Calculations on monoclinic lutetium stannate [C2/m] with HISS yield a calculated band gap of 5.49 eV.

With HSE06 hybrid DFT, we obtain for Sr3Se2Te [P-3m1] a calculated band gap of 2.47 eV.

Calculations on monoclinic Ba2BiNbO6 [C2/m] with DD-RSH-CAM yield a calculated band gap of 3.72 eV. Experimentally, Ba2BiNbO6 (double perovskite, R-3) has a band gap of 2.8 eV (film, 300 K, UV-vis-NIR absorption).

Calculations on tetragonal CrRh4 [I4/m] with DFT-LDA yield a calculated band gap of 0.00 eV.

Calculations on tetragonal Cd2SiTe4 [I-42m] with revM11 yield a calculated band gap of 6.30 eV.

With HSE06 hybrid DFT, we obtain for rhombohedral tantalum(II) oxide [R-3m] a calculated band gap of 0.00 eV.

Calculations on trigonal Ce2N2Se [P-3m1] with WC yield a calculated band gap of 0.92 eV.

Calculations on orthorhombic CaAlNO [Pmc2_1] with DD-RSH-CAM yield a calculated band gap of 4.04 eV.

Calculations on tetragonal strontium thioaluminate [I422] (lattice fixed to that of BaAl2S4) with HSE06 hybrid DFT yield a calculated band gap of 4.62 eV.

With OFR2, we obtain for Sr2PtAl2Ga [P-6m2] a calculated band gap of 0.00 eV.

With DD-r²SCANH, we obtain for trigonal Ba3ZrSn2O9 [P-3m1] a calculated band gap of 5.57 eV.

Calculations on pyrite-type SiN2 (under biaxial strain of -2.4% in the (001) plane) with GFN1-xTB (tight binding) yield a calculated band gap of 7.04 eV.